Calculated properties

With r²SCAN, we obtain for MgGeN2 (R3m) (+2% biaxial strain in the (10-10) plane) a mean atomic volume of 12 Å^3/atom.
Calculations on ordered Si₀.₅Ge₀.₅ (#51) (P = 3 GPa) with SevenNet-l3i5 (machine-learned potential) yield a mean atomic volume of 21 Å^3/atom.
Calculations on Ge1 Rh3 Y2 (#166) with HSE yield a mean atomic volume of 18 Å^3/atom.
With GFN1-xTB (tight binding), we obtain for SiSn (C2/c) a mean atomic volume of 27 Å^3/atom.
With HSE, we obtain for ZrRuCo2C (P4/mmm) a mean atomic volume of 12 Å^3/atom.
With r²SCAN, we obtain for Al3 Sc3 Si2 Zn1 (#189) a mean atomic volume of 17 Å^3/atom.
With WC, we obtain for B1 Nb1 O4 (#216) a mean atomic volume of 19 Å^3/atom. In experiments on B1 Nb1 O4 (I41/amd), the volume is 8.81 Å³/atom (diffraction).
Calculations on S1 Te1 Ti1 (#8) with rVV10 yield a mean atomic volume of 24 Å^3/atom.